How well do first-principles methods describe TeOF2 (P21)?

Volume: lab: 15.07 Å³/atom (diffraction) | calculated: r²SCAN+rVV10 14.62 Å³/atom; DFT (r2SCAN) 15.35 Å³/atom